formula; space group; system; functional; result; measured
cadmium dichloride; R3̄m, #166; biaxial ε_∥ = -1.5%, (0001) plane; DFT-LDA; volume 23 Å³/atom; unstrained CdCl2 (R-3m): volume = 24.94 Å³/atom (diffraction)
CoPt2Ni; P3m1; +3% biaxial strain in the (0001) plane; EAM (force field); volume 13 Å³/atom; -
VHfCN; R3m, #160; uniaxially strained by +2% along [11̄00]; DFT (PBEsol); "density of states within about 0.2 eV of the Fermi level 0.457 states/eV per atom; mean Fermi velocity 3.972 10⁵ m/s; energy relative to the unstrained cell 5.499 meV/atom; uniaxial stress, positive in tension 8.717 GPa"; -
K₂RbSbCl₆; Fm3̄m, #225; -; DFT (r2SCAN); volume 37 Å³/atom; -
Y₃Sc₂Al₂N₇; R3m, #160; biaxial ε_∥ = -0.5%, (0001) plane; DFT (PBE); strain normal to the (0001) plane 0.215 %; -
Ba2ZrTiO6; P4mm; -1.5% biaxial strain in the (001) plane; DFT (PBEsol); strain normal to the (001) plane 1.284 %; -
CaHgI₃; R3c, #161; -; DFT (r2SCAN); volume 40 Å³/atom; -
HfZrSn2Se8; -; sheet, -2.4% uniaxial strain along a shortest lattice vector; optB88-vdW; work function 6.0 eV; -